First-principles data

- AsGa, +3.6% uniaxial strain parallel to [111]: MS2 cell volume per atom 24 Å3/atom; vs experiment: unstrained AsGa (F-43m): volume 22.59 Å³/atom (diffraction)
- GaIn3As4 in P2/m, at 6 GPa: PET-OMAD-S (machine-learned potential) cell volume per atom 20 Å3/atom
- Cu$_{2}$STe$_{2}$ in C2/m, (001) biaxial strain, ε = +1.5%: PBEsol cell volume per atom 22 Å3/atom
- CoGa$_{5}$Zr in P4/mmm: r2SCAN cell volume per atom 16 Å3/atom
- SiGe in Fmmm, at 1 GPa: Tersoff (force field) (remark: doubtful: it relaxed to a cell whose proportions differ from the given one's by over 8%) cell volume per atom 22 Å3/atom
- Br$_{2}$Cl$_{4}$InRbSn in C2: PBEsol cell volume per atom 35 Å3/atom
- AsLaMn in P4/nmm: BEEF-vdW cell volume per atom 21 Å3/atom
- AlAuNb in Cmcm: BEEF-vdW cell volume per atom 17 Å3/atom
- CuInSc in P6$_{3}$/mmc: PBEsol cell volume per atom 18 Å3/atom
- AlGaIn4N6 in Pm: SevenNet-0 (machine-learned potential) cell volume per atom 14 Å3/atom
- Ca$_{2}$GaSn in P4/mmm: LDA cell volume per atom 25 Å3/atom
- AuCaMnSi$_{2}$ in I$\bar{4}$m2: MACE-MPA-0 (machine-learned potential) cell volume per atom 18 Å3/atom
- KNa$_{2}$P in Fm$\bar{3}$m: MN15 cell volume per atom 24 Å3/atom
- N4NbRuW2 in P3m1: r2SCAN cell volume per atom 10 Å3/atom
- Ba3SrIn4N4 in I4mm: r²SCAN+SOC cell volume per atom 23 Å3/atom
- Ge$_{3}$NiPd$_{2}$Ti$_{3}$ in Amm2: MACE-MPA-0 (machine-learned potential) cell volume per atom 15 Å3/atom
- CuLaOTe in P4/nmm: r²SCAN+D3(BJ)-ATM cell volume per atom 20 Å3/atom
- Ba$_{2}$Br$_{2}$MgS$_{2}$ in I4/mmm, (100) biaxial strain, ε = +1%: PBEsol cell volume per atom 29 Å3/atom
- Cd$_{2}$HgSe$_{4}$Zn in I$\bar{4}$: HSE06 cell volume per atom 28 Å3/atom
- WMoS4 in P-6m2, +4.5% biaxial strain in the (0001) plane: GFN1-xTB (tight binding) (remark: doubtful: it relaxed to a cell whose proportions differ from the given one's by over 8%) cell volume per atom 19 Å3/atom
- beta-Ga$_{2}$Se$_{3}$, (010) biaxial strain, ε = +4.5%: r2SCAN cell volume per atom 27 Å3/atom; vs experiment: unstrained Ga2Se3 (Cc): volume 24.56 Å³/atom (diffraction)
- GeO$_{8}$SiZr$_{2}$ in I$\bar{4}$m2: rVV10 cell volume per atom 12 Å3/atom
- CuPd2Sn in Fm-3m: PET-OMat-S (machine-learned potential) cell volume per atom 16 Å3/atom
- Cl$_{6}$LiRbSn in P312: PET-OMat-S (machine-learned potential) cell volume per atom 31 Å3/atom